Calculated properties

Q: What does MACE-MPA-0 (machine-learned potential) give for Co2CrGa in Fm-3m?
A: The bulk modulus is 173 GPa.

Q: What does mBJ give for YAl2N3 in C2/c, No. 15?
A: The electron effective mass is 0.51 electron masses.

Q: What does PBE give for LuSi2NbO8 in I-4m2, No. 119?
A: The formation energy is -2.83 eV per atom.

Task: estimate the HSE06 result for Rb2ScAgBr6 in Fm-3m.
Answer: calculated band gap 4.14 eV

Task: estimate the PET-OMat-S (machine-learned potential) result for CePd2Ga2 in P4/nmm, No. 129 ((110) plane strained biaxially by +1.5%, remaining dimensions unchanged).
Answer: energy relative to the unstrained cell 5.071 meV/atom and mean in-plane stress, positive in tension 2.679 GPa

Task: estimate the PET-MAD-S 1.6 (machine-learned potential) result for a sheet of NbSe2 (-2.4% uniaxial strain in its plane, at right angles to a shortest lattice vector).
Answer: energy relative to the unstrained cell 3.201 meV/atom and uniaxial stress, positive in tension -1.257 N/m

Experimentally, TaNO (P21/c) has a highest zone-centre phonon of 835 cm⁻¹ (powder, Raman at ambient conditions).
Task: estimate the LDA result for baddeleyite-type TaNO (remark: without LO-TO splitting).
Answer: highest zone-center phonon 844 cm⁻¹

Task: estimate the PBE+D3(BJ) result for TiSn3Se8 in P-3m1.
Answer: formation energy -0.53 eV per atom

Q: What does revPBE give for In2GeSiO7 in C2/m (C2/m order with 0% unlike pairs)?
A: The formation energy is -1.77 eV per atom.

Task: estimate the PBEsol result for Cd2SeTe in R3m, No. 160 (biaxial ε∥ = +2%, (0001) plane).
Answer: energy relative to the unstrained cell 5.432 meV/atom and mean in-plane stress, positive in tension 1.496 GPa

Task: estimate the PET-OMat-S (machine-learned potential) result for a sheet of HfTiS4 (+2% biaxial strain in its plane).
Answer: energy relative to the unstrained cell 8.164 meV/atom and mean in-plane stress, positive in tension 1.724 N/m

Q: What does GFN1-xTB (tight binding) give for InGaP2 in P3m1 (-1.5% biaxial strain in the (0001) plane)?
A: The lowest optical phonon at the zone centre (negative if imaginary) is 39.26 cm⁻¹.

Task: estimate the r²SCAN+D3(BJ) result for In4AlSb2As3 in R3m, No. 160.
Answer: volume 29.5 Å³ per atom

Task: estimate the RPBE result for Ga4Al2P5As in Cm, No. 8 ((001) plane strained biaxially by +2%, remaining dimensions unchanged).
Answer: electron effective mass 0.11 electron masses

Q: What does rev-vdW-DF2 give for GaB3N3As in Cm, No. 8?
A: The electron effective mass is 0.80 electron masses.

Q: What does PBEsol give for CaBAs in C2/m, No. 12?
A: The density of states within about 0.2 eV of the Fermi level is 0.721 states/eV per atom.